* orthorhombic NaFeO2 (space group Pna2_1, #33): optB86b-vdW cell volume per atom 13.4 Å³ per atom; vs experiment: volume 13.60 Å³/atom (diffraction)
* trigonal CaI2 (space group P-3m1, #164): r2SCAN-L cell volume per atom 42.0 Å³ per atom
* Mg3Cd (space group P63/mmc): r2SCAN cohesive energy (E_c) 1.64 eV per atom
* cubic LaOs4Sb12 (space group Im-3, #204): LAK magnetic moment per atom 0.00 μ_B/atom
* ferroelectric SrBi2Nb2O9: r2SCAN+D3 cell volume per atom 13.6 Å³ per atom; vs experiment: volume 13.53 Å³/atom (diffraction)
* rhombohedral Cr2O3 (space group R-3c, #167): PBE0 (remark: the highest polar mode's) zone-center TO phonon frequency 617 cm-1
* spinel MnCr2S4 (space group Fd-3m): SCAN enthalpy of formation -1.11 eV per atom
* tetragonal La2O2Te (space group I4/mmm, #139): PBE c 13.208 Å; vs experiment: a = 4.123, c = 13.096 Å (diffraction)
* C15 GdIr2: r2SCAN+rVV10 cohesive energy (E_c) 7.31 eV per atom
* EuMnO3 (space group Pnma): r2SCAN0 lattice constant a 5.845 Å, lattice parameter b 7.405 Å, c 5.341 Å; vs experiment: a = 5.866, b = 7.448, c = 5.34 Å (diffraction, on the paper's own axes)
* AlB2-type MgB2: PBE+D3 longitudinal acoustic velocity (v_L) 11.0 km s⁻¹, transverse sound velocity 6.87 km s⁻¹, θ_Debye 1047 K; vs experiment: Debye temperature 965 K (polycrystal, calorimetric)
* perovskite MgNi3C: vdW-DF-cx cell volume per atom 10.8 Å³ per atom
* hexagonal Hg3AsS4Cl (space group P6_3mc, #186): rVV10 lattice constant a 7.650 Å, c 8.925 Å; vs experiment: a = 7.451, c = 9.003 Å (hexagonal)
* cubic Fe2MnGa (space group Fm-3m, #225): BLYP lattice constant a 5.767 Å
* gaspéite (NiCO3): rev-vdW-DF2 m_spin(Ni) 1.53 μ_B; vs experiment: ordered moment 1.9 μB (for Ni, at 4.5 K, by neutron diffraction, on a powder)
* cubic CeSn3 (space group Pm-3m, #221): B3LYP m_spin(Ce) 1.02 μ_B
* rock-salt LiBr (space group Fm-3m): PET-OMat, harmonic, on a structure that the potential relaxed and DFT didn't (remark: without LO-TO splitting) ω_max(Γ) 144 cm-1; vs experiment: LiBr (Fm-3m): highest zone-centre phonon 170 cm⁻¹ (film, far-infrared transmission)
* orthorhombic KGaSnSe4 (space group I222, #23): r2SCAN enthalpy of formation -0.84 eV per atom
* tetragonal CoGa3 (space group P4_2/mnm, #136): r2SCAN-L m_spin(Co) 0.00 μ_B
* AuGa2 (space group Fm-3m): r2SCAN+D3 K_0 96 GPa
* cubic Sn2Ta2O7 (space group Fd-3m, #227): r2SCAN, corrected for spin-orbit coupling enthalpy of formation -2.35 eV per atom
* Heusler Fe2MnSi: BEEF-vdW, with its ensemble's spread enthalpy of formation -0.31 eV per atom
* trigonal BiTeI (space group P3m1, #156): revPBE (remark: it relaxed far from the starting structure; without LO-TO splitting) ω_max(Γ) 142 cm-1; vs experiment: highest zone-centre phonon 150 cm⁻¹ (trigonal layered ambient-pressure phase, single crystal, polarised Raman spectroscopy)
* spinel CdCr2S4 (space group Fd-3m, #227), on the r2SCAN+rVV10 structure: HSE06 (remark: on the structure from r²SCAN+rVV10, of the electrons alone, at long wavelengths) real part of the refractive index 2.71, refractive index anisotropy (Δn) 0.000; vs experiment: refractive index 2.84 (polycrystal, at 10000 nm, hot-pressed)
* chalcopyrite ZnGeAs2 (space group I-42d, #122): revTPSS cell volume per atom 22.6 Å³ per atom; vs experiment: volume 22.40 Å³/atom (diffraction)
* tetragonal WSi2 (space group I4/mmm, #139): PBE cell volume per atom 13.7 Å³ per atom; vs experiment: volume 13.48 Å³/atom (diffraction)
* 211 MAX phase Nb2AlC: AM05 (remark: without LO-TO splitting) ω_max(Γ) 659 cm-1
* covellite CuS (space group P63/mmc): r2SCAN magnetic moment per atom 0.00 μ_B/atom
* Tl3AsSe3 (space group R3m): optB88-vdW cell volume per atom 29.9 Å³ per atom; vs experiment: volume 28.50 Å³/atom (diffraction)
* YGa (space group Cmcm): r2SCANh lattice constant a 4.327 Å, lattice parameter b 10.845 Å, c 4.078 Å; vs experiment: a = 4.302, b = 10.86, c = 4.073 Å (diffraction, on the paper's own axes)
* La2ZrS5 (space group Pnma): PBE cell volume per atom 22.2 Å³ per atom; vs experiment: volume 21.71 Å³/atom (100 K, diffraction)
* zinc-blende ZnTe, on the r2SCAN+rVV10 structure: QSGW with the vertex calculated lowest direct bandgap 2.81 eV; vs experiment: band gap 2.3 eV (300 K)